Calculated properties

crystal; symmetry; case; theory; remark; heat of formation [eV/atom]; experiment
Zr₃Si₃N₈; R-3m, #166; -; SevenNet-0 (machine-learned potential); -; -1.02; -
Co₃InN; Pm-3m, #221; -; DFT-PBEsol; -; -0.16; -
GeZn₂O₃; P3m1, #156; -; DFT-PBE; -; -1.15; -
Sc₂AlN₃; P4/mmm, #123; -; DFT-PBEsol; -; -1.71; -
CdBe₄S₃Se₂; R3m, #160; -; PET-MAD-S 1.6 (machine-learned potential); -; -0.98; -
HfSnS₄; Pmmn, #59; -; DFT-PBEsol; -; -0.89; -
SbBN₂; P-6m2, #187; -; SevenNet-l3i5 (machine-learned potential); doubtful: it includes the strain energy of another functional's geometry; 0.99; -
FeCoNi₂; Pmma, #51; -; DFT-PBEsol; -; -0.05; -
Co₂Ni₂GeSi₃; Pm, #6; -; DFT-r2SCAN; doubtful: it includes the strain energy of another functional's geometry; -0.37; -
LiZn₃SbO₆; R-3c, #167; -; SevenNet-l3i5 (machine-learned potential); -; -1.40; -
Au4CoIn2Sn; Pmm2; -; DFT (LDA); doubtful: it includes the strain energy of another functional's geometry; 0.03; -
In₃Al; I4/mmm, #139; -; revTPSS; doubtful: it includes the strain energy of another functional's geometry; 0.11; -
Zn3GaAlO6; R3m; -; DFT-PBE; doubtful: it includes the strain energy of another functional's geometry; -1.93; -
MgGeO3; Cm; -; DFT-PBEsol; doubtful: it includes the strain energy of another functional's geometry; -1.99; MgGeO3 (phase not stated): formation enthalpy -1208.3 kJ/mol (298 K)
Ge2S3Se; P3m1; -; DFT-r2SCAN; doubtful: it includes the strain energy of another functional's geometry; -0.21; -
Cd₄HgSe₅; P3m1, #156; P3m1 configuration, 10% heteroatomic pairs; DFT-r2SCAN; -; -0.65; -
TaWMo₂S₈; P3m1, #156; -; PET-OMat-S (machine-learned potential); doubtful: it includes the strain energy of another functional's geometry; -0.88; -
PbSi₂CGe₂; Cm, #8; -; RPBE; doubtful: it includes the strain energy of another functional's geometry; 0.36; -
FeNi2Hg3; Fd-3m; -; DFT-PBE; -; 0.18; -
RhPtAl2; P4/mmm; -; SevenNet-l3i5 (machine-learned potential); -; -1.04; -
MgCdSSe; R3m, #160; -; DFT-PBE; doubtful: it includes the strain energy of another functional's geometry; -0.98; -
GaY₂BN₄; P3m1, #156; -; PET-OMat-S (machine-learned potential); -; -0.64; -
HfTiO₄; I-4m2, #119; -; DFT-r2SCAN; doubtful: it includes the strain energy of another functional's geometry; -3.61; HfTiO4 (orthorhombic alpha-PbO2 type, disordered, Pbcn): formation enthalpy -2034 kJ/mol, or -3.513 eV/atom (powder, 298 K, oxide-melt solution calorimetry with tabulated oxide enthalpies)
Au₂PbSnS₅; P3m1, #156; -; MACE-MPA-0 (machine-learned potential); doubtful: it includes the strain energy of another functional's geometry; -0.07; -